DFT results

| Compound | Space group | Case | Functional | V/N [Å³/atom] | experiment |
|---|---|---|---|---|---|
| lautite (CuAsS) | - | +1.5% (001) biaxial strain | DFT-PBEsol | 19 | unstrained CuAsS (Pnma): volume 19.37 Å³/atom (diffraction) |
| Mg3Cd4S2Se5 | R3m | - | AM05 | 27 | - |
| Hf3Nb2N5 | R-3m | at 3 GPa | MACE-MPA-0 (machine-learned potential) | 11 | - |
| baddeleyite-type titania | - | P = 16 GPa | Buckingham (force field) | 9 | TiO2 (P21/c) at ambient pressure: volume 8.68 Å³/atom (diffraction) |
| Ti3V2N5 | R-3m | P = 20 GPa | GFN1-xTB (tight binding) | 8 | - |
| NaLiNb2O6 | R3 | P = 4.5 GPa | MACE-MPA-0 (machine-learned potential) | 11 | - |
| Sr3Co2O5Cl2 | I4/mmm | -0.75% uniaxial strain along [110] | PBE+D3(BJ) | 15 | unstrained Sr3Co2O5Cl2 (I4/mmm): volume 15.06 Å³/atom (diffraction) |
| TiNiCu2Al8 | P422 | - | EAM (force field) | 17 | - |